PbGeO2 [Cmc21] | PBE (remark: doubtful) | hole eff. mass (directional harmonic avg.): 2.101 m₀
NaLiTa$_2$O$_6$ [R32, no. 155] | MACE-MPA-0 (machine-learned potential) | single-crystal elastic constant C44: 80.18 GPa | isotropic Poisson ratio (VRH): 0.246 | speed of sound (longitudinal, polycrystalline): 6.049 km/s | polycrystalline shear wave velocity: 3.510 km/s | elastic-constant Debye temperature T$_D$: 511.8 K
o-phosphorus(V) oxide | PBE+D3 | mean atomic volume: 12.5 Å³/atom; vs observed: volume = 12.45 Å³/atom (diffraction)
Ni3Al [Fm-3m], at 6 GPa | EAM (force field) | lowest optical phonon frequency at Γ (imaginary shown as negative): 238.5 cm^-1
Y2ScGaN4 [I4/mmm] | PBE | arithmetic mean of the Voigt and Reuss shear moduli: 107.3 GPa | isotropic Young's modulus in the Voigt–Reuss–Hill (VRH) scheme: 262.8 GPa | single-crystal elastic constant C11: 297.0 GPa | single-crystal elastic constant C12: 96.27 GPa | single-crystal elastic constant C13: 102.0 GPa | single-crystal elastic constant C33: 244.6 GPa
SnSi3 [P3m1] | LDA | lowest optical phonon frequency at Γ (imaginary shown as negative): 50.07 cm^-1
MgFe3C2 [P6/mmm] | PBE | mean atomic volume: 9.8 Å³/atom
CrTaSe$_2$Te$_2$ [P$\bar{6}$m2, no. 187] | rVV10 (remark: not the ground state) | formation enthalpy: -0.36 eV atom⁻¹